First-principles data

HSE gives MoN [P6_3/mmc] (remark: without LO-TO splitting) a maximum zone-center phonon frequency (no LO-TO splitting) of 632 1/cm.
GGA-PBEsol gives D019 Fe3Ga [P6_3/mmc] (+1.6% biaxial strain in the (10-10) plane, other dimensions held) a magnetic moment of 1.64 μ_B/atom.
GGA-PBEsol predicts that SnAuAgIn [P42/mmc] has a volume of 20.4 Å^3/atom.
PBE0-1/3 gives In3Al2GaSb6 [P31m] (+0.75% biaxial strain in the (0001) plane) a calculated lowest direct bandgap of 1.859 eV, a total energy per atom referenced to zero strain of 1.306 meV/atom and an average in-plane normal stress (+ tensile, − compressive) of 0.869 GPa.
GGA-PBEsol predicts that InGa4As2Sb3 [R3m] has a min. optical phonon freq. at Γ (imag. as negative) of 31.87 1/cm.
r²SCAN predicts that CsKMg2As2 [P4mm] has a highest Gamma-point phonon wavenumber of the calculated cell of 320.8 1/cm.
PET-OMAD-S (machine-learned potential) gives InPO4 [I4_1/amd] (remark: without LO-TO splitting) a maximum zone-center phonon frequency (no LO-TO splitting) of 1029 1/cm.
r²SCAN gives SrSbH [R3m] a directional harmonic mean hole mass ⟨1/m_h*⟩⁻¹ of 0.249 m_0.
TASK gives CoGa2Se4 [I-42m] (+0.75% biaxial strain in the (001) plane) a magnetic moment of 0.00 μ_B/atom.
rVV10 predicts that Zr2Sn3S7Se3 [P3m1] has a volume of 24.3 Å^3/atom.
r²SCAN+rVV10 gives B2 CoFe [Pm-3m] (-2.4% biaxial strain in the (110) plane) a volume of 10.9 Å^3/atom. In experiments on unstrained CoFe (Pm-3m), the volume is 11.66 Å³/atom (diffraction).
HSE gives LuCo4Au [F-43m] (remark: doubtful) a density of states within about 0.2 eV of the Fermi energy of 0.457 states/eV per atom.
GFN1-xTB (tight binding) predicts that GaAl5P5Sb [P3m1] has a volume of 22.2 Å^3/atom.
r²SCAN+SOC gives Zn2SnSiAs4 [I-42m] a ΔH_f of -0.26 eV atom⁻¹.
rSCAN gives ScIn3N4 [P-43m] a calculated band gap of 1.45 eV.
r²SCAN predicts that Be2Si2AsP3 [C2] has a directional harmonic mean hole mass ⟨1/m_h*⟩⁻¹ of 0.282 m_0, a highest Gamma-point phonon wavenumber of the calculated cell of 588.0 1/cm and a mixing energy relative to BeSiP2 and BeSiAs2 in the I-42d structure of 4.272 meV/atom.